{"compound": "Ag3 Pt1", "space_group": "No. 221", "system": "uniaxially strained by +2% along [001]", "method": "WC", "mean atomic volume [Å3/atom]": 16.4}
{"compound": "TaGaB", "space_group": "P21/m", "method": "DFT (PBEsol)", "remark": "doubtful: it relaxed to a cell whose proportions differ from the given one's by over 8%", "mean atomic volume [Å3/atom]": 12.4}
{"compound": "W2GaC", "space_group": "R3m", "method": "SevenNet-0 (machine-learned potential)", "bulk elastic modulus [GPa]": 197}
{"compound": "B1 C1 Co2 In2 Ni4", "space_group": "No. 139", "method": "DFT (PBEsol)", "polycrystalline shear wave velocity [km/s]": 2.857, "Debye temperature from elastic constants [K]": 426.2}
{"compound": "α-quartz GeO2", "space_group": "P3121", "system": "+3% biaxial strain in the (0001) plane, other dimensions held", "experiment": "unstrained GeO2 (phase not stated): static permittivity = 7.44 (in the basal plane, 298 K, infrared)", "method": "r²SCAN+D3(BJ)", "ε_s": 5.8}
{"compound": "delafossite CuInO2", "space_group": "No. 166", "system": "+1.2% [0001]/[1-100] shear strain", "experiment": "unstrained CuInO2 (3-layer polytype, R-3m): highest zone-centre phonon = 678 cm⁻¹ (powder, Raman)", "method": "HSE06 hybrid DFT", "remark": "without LO-TO splitting", "highest phonon wavenumber at q = 0 (without LO–TO splitting) [cm⁻¹]": 675}
{"compound": "Cs2 Cu1 F6 K1", "space_group": "No. 225", "system": "ε_biax = -1.6% in the (111) plane", "method": "WC", "mean atomic volume [Å3/atom]": 17.0}
{"compound": "Ti2GeN", "space_group": "P63/mmc", "method": "AM05", "mean atomic volume [Å3/atom]": 12.5}